GeSe2 (I-42d), -0.5% biaxial strain in the (110) plane by HSE06 → atomic volume 28.5 Å3/atom
MgZnMo2N4 (P-3m1, trigonal), uniaxial strain ∥ [0001]: -3.6% by PET-OMat-S (machine-learned potential) → atomic volume 9.8 Å3/atom
Co2Fe5Pd3 (P2/m, monoclinic) by PBEsol → atomic volume 12.4 Å3/atom
Ta5WCo6 (Immm, orthorhombic) by SevenNet-l3i5 (machine-learned potential) → atomic volume 14.2 Å3/atom
W3NbSe8 (P-6m2) by GFN1-xTB (tight binding) → atomic volume 18.6 Å3/atom
FeSnPb (Ima2, orthorhombic), spins antiparallel between neighbouring (100) planes by PBEsol → atomic volume 19.4 Å3/atom
SnGeSeTe (Pm, monoclinic) by LDA → atomic volume 26.1 Å3/atom
Cu3AsS4 (P-43m, cubic), biaxially strained by -1% in the (111) plane by r2SCAN → atomic volume 17.9 Å3/atom [measured: unstrained Cu3AsS4 (Pmn21): volume = 18.46 Å³/atom (diffraction)]
Hf3Mn2Ag (P4/mmm, tetragonal), at 5 GPa by PBEsol → atomic volume 16.0 Å3/atom
Hf2Mn (I4/mmm, tetragonal) by HSE06 → atomic volume 18.1 Å3/atom
Ba2SrV3O9 (P1, triclinic) by PBE+U → atomic volume 13.1 Å3/atom
GaIn3AlN5 (R3m), -0.75% uniaxial strain along [11-20] by r²SCAN+D4 → atomic volume 13.5 Å3/atom
LaAu4Al3 (P4/mmm, tetragonal) by PET-OMAD-S (machine-learned potential) → atomic volume 19.6 Å3/atom
LaPdCuZn (R3m, rhombohedral) by HSE06 → atomic volume 20.5 Å3/atom
chalcopyrite cadmium silicon arsenide (I-42d, tetragonal), biaxially strained by -1.5% in the (100) plane by PET-OMat-S (machine-learned potential) → atomic volume 24.4 Å3/atom
Pt3Ni4Ge4 (P3m1, trigonal), uniaxial strain ∥ [0001]: +0.8% by PBEsol → atomic volume 13.9 Å3/atom
Mn3PtNi4 (I4/mmm, tetragonal) by SevenNet-0 (machine-learned potential) (remark: doubtful: it relaxed to a cell whose proportions differ from the given one's by over 8%) → atomic volume 12.7 Å3/atom
mercurous iodide (Pm-3m, cubic), at 0.5 GPa by rev-vdW-DF2 → atomic volume 30.3 Å3/atom [measured: HgI (I4/mmm) at ambient pressure: volume = 35.39 Å³/atom (diffraction)]
KNaPuCl6 (Cm, monoclinic), biaxially strained by +3% in the (001) plane by MACE-MPA-0 (machine-learned potential) → atomic volume 35.3 Å3/atom
La3NiGa5 (P-62m, hexagonal) by PET-OMat-S (machine-learned potential) → atomic volume 22.3 Å3/atom
MAX-phase niobium gallium carbide, uniaxial strain ∥ [0001]: -0.5% by r²SCAN+SOC → atomic volume 14.4 Å3/atom
LaFCl2 (R3m, rhombohedral) by PBEsol+D3 (remark: doubtful: it relaxed to a cell whose proportions differ from the given one's by over 8%) → atomic volume 22.0 Å3/atom
CrRuP (Pnma, orthorhombic), biaxially strained by +1.6% in the (001) plane by r2SCAN → atomic volume 13.7 Å3/atom
Ti2SnSe6 (P-31m), at 2 GPa by r²SCAN+D3(BJ) → atomic volume 22.3 Å3/atom